{"formula": "alpha-cristobalite GaPO4", "xc": "PBE", "mean electron effective mass [electron masses]": 0.54}
{"formula": "Cs2AgAuO2", "sg": "Amm2, no. 38", "case": "2 + 2 superlattice", "xc": "r²SCAN+D3(BJ)", "mean electron effective mass [electron masses]": 0.95}
{"formula": "Cu2Co2N", "sg": "P4/mmm", "xc": "MACE-MPA-0 (machine-learned potential)", "volume [Å³ per atom]": 10.8}
{"formula": "ZrCrCN", "sg": "P3m1, no. 156", "xc": "PBEsol", "lattice constant a [Å]": 3.019, "lattice constant c [Å]": 5.396, "density [g/cm³]": 6.599, "mean distance to the nearest neighbour [Å]": 2.137, "mean distance from Zr to its 6 nearest neighbours [Å]": 2.302}
{"formula": "Ni2SbAs", "sg": "P-6m2, no. 187", "xc": "PBEsol", "formation energy [eV per atom]": -0.29}
{"formula": "CeCuSn", "sg": "P63/mmc, no. 194", "xc": "PBEsol", "remark": "doubtful: the average over energy may be far from the value at the Fermi level itself, and can even change the other way", "density of states within about 0.4 eV of the Fermi level [states/eV per atom]": 1.972, "spin polarisation near the Fermi level [%]": 63.80}
{"formula": "CdHg2STe2", "sg": "P3m1, no. 156", "xc": "PBE", "formation energy [eV per atom]": -0.29}
{"formula": "Bi2AlRuO6", "sg": "R3, no. 146", "case": "1 + 1 superlattice", "xc": "r2SCAN", "volume [Å³ per atom]": 11.7}
{"formula": "ZrSnS3Te", "sg": "P1, no. 1", "case": "1 + 1 superlattice", "xc": "GLLB-SC", "mean electron effective mass [electron masses]": 0.65}
{"formula": "GaSe", "case": "sheet, two layers, turned 180°, Se over Se", "xc": "PBE+D3(BJ)", "electron affinity [eV]": 3.92}
{"formula": "fct PtFe", "xc": "PBE", "volume [Å³ per atom]": 14.0, "observed": "volume 13.70 Å³/atom (diffraction)"}
{"formula": "rock-salt HfN", "sg": "Fm-3m", "xc": "PET-MAD-S 1.6 (machine-learned potential)", "volume [Å³ per atom]": 11.6, "observed": "volume 11.53 Å³/atom (diffraction)"}
{"formula": "MgCdZn2O4", "sg": "P4/mmm, no. 123", "case": "1 + 1 superlattice", "xc": "LDA", "elastic constant C44 [GPa]": 72.27}
{"formula": "BiSbSe3", "case": "sheet, two layers, parallel, Se over Se", "xc": "HSE06", "remark": "doubtful", "electron affinity [eV]": 4.94}
{"formula": "HfTiSiGe", "sg": "Pm, no. 6", "xc": "r2SCAN", "formation energy [eV per atom]": -0.74}
{"formula": "BaAl2Ga2", "sg": "Fmmm", "case": "3 + 3 superlattice", "xc": "PET-OMAD-S (machine-learned potential)", "shear modulus (Hill average) [GPa]": 25.34, "Young's modulus (Hill average) [GPa]": 64.91, "Poisson's ratio (Hill average)": 0.281, "longitudinal speed of sound in a polycrystal [km/s]": 4.117, "transverse speed of sound in a polycrystal [km/s]": 2.273, "elastic Debye temperature [K]": 267.5}
{"formula": "HfSTe", "case": "sheet, two layers, turned 180°, S over S", "xc": "LDA", "remark": "doubtful", "work function [eV]": 4.92}
{"formula": "Bi2Se2Te", "case": "sheet, two layers, parallel, Se over Se", "xc": "r²SCAN+D3(BJ)", "ionization potential [eV]": 5.98}
{"formula": "YIrMg", "sg": "Imma", "xc": "SevenNet-0 (machine-learned potential)", "shear modulus (Hill average) [GPa]": 21.23, "Young's modulus (Hill average) [GPa]": 58.89, "highest zone-centre vibration of the computed cell [cm⁻¹]": 306.0}
{"formula": "Fe2Pt4CuNi", "sg": "P4/mmm", "case": "1 + 1 superlattice", "xc": "PBE", "remark": "not the ground state", "volume [Å³ per atom]": 13.9}
{"formula": "WGe2", "sg": "I4/mmm, no. 139", "xc": "PBE", "formation energy [eV per atom]": 0.07}
{"formula": "LaThZn4", "sg": "Pmma, no. 51", "case": "2 + 2 superlattice", "xc": "MACE-MPA-0 (machine-learned potential)", "volume [Å³ per atom]": 22.1}
{"formula": "ZrScRu6C2", "sg": "P4/mmm, no. 123", "case": "2 + 2 superlattice", "xc": "PBEsol", "density of states within about 0.4 eV of the Fermi level [states/eV per atom]": 0.470}
{"formula": "Zr3O", "sg": "P6322, no. 182", "xc": "RPBE", "density of states within about 0.4 eV of the Fermi level [states/eV per atom]": 0.680}